First-principles data

Q: What does DFT (LDA) give for h-BN (space group P63/mmc) (-1.5% uniaxial strain along [1-100]) (remark: without LO-TO splitting)?
A: The maximum zone-center phonon frequency (no LO-TO splitting) is 1435 cm^-1.
When unstrained BN (hexagonal, AA' stacking, P63/mmc) is measured, the highest zone-centre phonon is 1367 cm⁻¹ (infrared spectroscopy).

Q: What does RS-DDH+SOC give for Hf3N2O3 (space group Cmcm) (on the lattice of Ti3N2O3)?
A: The calculated minimum vertical band gap is 4.928 eV.

Task: estimate the DFT-PBEsol result for As1 Ga3 In2 P4 (space group R3m, rhombohedral).
Answer: calculated bandgap 0.23 eV

Task: estimate the DFT-PBEsol result for Li1 Rb1 S1 (space group P4/nmm, tetragonal).
Answer: directional harmonic mean hole mass ⟨1/mh*⟩⁻¹ 1.047 m_0, VRH shear modulus G 16.78 GPa, VRH Young's modulus 41.75 GPa, stiffness matrix element C11 54.30 GPa and stiffness matrix element C12 13.20 GPa

Task: estimate the DFT-r2SCAN result for zinc-blende boron phosphide (space group F4̄3m, cubic) (-2.4% [001] uniaxial strain).
Answer: cell volume per atom 11.5 Å^3/atom
Experimentally, unstrained BP (F-43m) has a volume of 11.68 Å³/atom (diffraction).

Task: estimate the DFT-HSE06 result for Cu1 La2 S5 Sb1 (space group Ima2, orthorhombic).
Answer: formation energy from the elements -1.50 eV per atom

Q: What does DFT-r2SCAN give for Ca4 S1 Se7 Si2 (space group Pm, monoclinic) (-0.8% biaxial strain parallel to (100))?
A: The energy relative to the unstrained structure is 0.664 meV atom⁻¹ and the direction-averaged in-plane stress σip (positive for tension) is -0.526 GPa.

Q: What does DFT (LDA) give for As2 Cs1 Na3 Rb2 (space group R3̄m, rhombohedral)?
A: The cell volume per atom is 34.5 Å^3/atom.

Q: What does PET-OMat-S (machine-learned potential) give for Cd1 Pb4 S5 (space group I4/m, tetragonal)?
A: The bulk modulus K is 54 GPa.

Q: What does DFT-r2SCAN give for Au2 Br3 I1 K6 (space group C2, monoclinic)?
A: The frequency of the lowest Γ-point optical mode (negative values denote imaginary frequencies) is 33.62 cm^-1.

Q: What does r2SCAN+D3(BJ) give for MgSiAs2 (space group Pna21)?
A: The frequency of the lowest Γ-point optical mode (negative values denote imaginary frequencies) is 64.56 cm^-1, the average high-frequency dielectric constant is 8.555 and the mean long-wavelength refractive index is 2.925.

Task: estimate the DFT (LDA) result for Al2C (space group P-3m1) (on the lattice of Al2B).
Answer: DOS within ~0.2 eV of EF 0.389 states/eV per atom

Q: What does DFT-r2SCAN give for Ag1 Pd1 Ti4 (space group Cmmm, orthorhombic)?
A: The cell volume per atom is 16.5 Å^3/atom.

Q: What does evGW@r2SCAN give for SrHfO3 (space group Imma) (on the lattice of SrPtO3)?
A: The calculated bandgap is 6.54 eV.
In experiments on unstrained SrHfO3 (cubic perovskite, Pm-3m), the band gap is 6.1 eV.

Q: What does HISS give for Fe2CoPtNi2 (space group P4mm) (-0.8% biaxial strain in the (110) plane) (remark: doubtful: it relaxed to a cell whose proportions differ from the given one's by over 8%)?
A: The DOS within ~0.2 eV of EF is 0.264 states/eV per atom, the degree of spin polarisation around EF is -18.78 %, the largest on-site spin moment is 3.443 μ_B, the energy relative to the unstrained structure is -37.37 meV atom⁻¹ and the direction-averaged in-plane stress σip (positive for tension) is 0.826 GPa.

Q: What does PET-OMat-S (machine-learned potential) give for C1 Hf3 N3 Zr1 (space group I4mm, tetragonal)?
A: The bulk modulus K is 245 GPa.